Calculated properties

According to HSE06, tetragonal CuLaOSe (No. 129) has a calculated least direct gap of 2.72 eV and a calculated band gap with spin-orbit coupling of 2.63 eV. In the lab, it shows a band gap of 2.8 eV (ZrCuSiAs type) and a band gap of 2.8 eV (direct).
According to HSE06, SmScO3 (Pnma) (remark: 4f levels left out) has a calculated least direct gap of 6.23 eV. In experiments on SmScO3 (Pnma), the band gap is 5.55 eV (film, ellipsometry).
According to HSE06, orthorhombic CoSeI (No. 59) has a calculated least direct gap of 0.70 eV.
According to HSE06, beta-AlGaO$_{3}$ has a calculated least direct gap of 5.22 eV, a density of 4.89 g/cm³ and an energy above competing phases of 1 meV/atom. In the lab, AlGaO3 (alloy, R-3c) shows a band gap of 6.45 eV (film, XPS energy-loss onset).
According to HSE06, orthorhombic Bi$_{6}$Ca$_{5}$O$_{8}$Cl$_{12}$ (No. 71) has a calculated least direct gap of 4.39 eV, a density of 4.93 g/cm³ and an energy above competing phases of -12 meV/atom.
At the HSE06 level, ZnMnO3 (R-3) shows a calculated least direct gap of 3.44 eV.
At the HSE06 level, In2SbP (I-42d) shows a calculated least direct gap of 0.75 eV.
At the r2SCAN+rVV10 level, Ag2CdGeS4 (Pmn21) shows a calculated least direct gap of 1.07 eV. Measurements on Ag2CdGeS4 (Pna21) find a band gap of 2.32 eV (UV/vis/NIR diffuse reflectance).
At the HSE06 level, orthorhombic PbSe (No. 63) shows a calculated least direct gap of 1.26 eV. Experimentally, PbSe (rocksalt, Fm-3m) has a smallest direct gap of 0.29 eV (300 K, direct).
At the HSEsol level, orthorhombic Te$_{2}$SeO$_{7}$ (No. 31) shows a calculated least direct gap of 4.62 eV, a density of 4.82 g/cm³ and an energy above competing phases of 15 meV/atom. Experimentally, it has a density of 4.85 g/cm³ (X-ray diffraction).
At the HSEsol level, Sr3Ga2O6 (I4/mmm) shows a calculated least direct gap of 3.66 eV, a calculated band gap with spin-orbit coupling of 2.92 eV, a density of 5.70 g/cm³ and an energy above competing phases of 13 meV/atom.
According to HSE06, HgIn2Se4 (I-4) has a calculated least direct gap of 1.45 eV and a calculated band gap with spin-orbit coupling of 1.31 eV. In the lab, it shows a band gap of 1.58 eV (experimental column of Table 2).